Simulation summary

Calculations on lithium iodide (LiI) (space group P6$_{3}$mc) with PET-OMAD-S (machine-learned potential) yield a cell volume per atom of 31.8 Å^3/atom. Measurements on LiI (Fm-3m) find a volume of 27.00 Å³/atom (diffraction).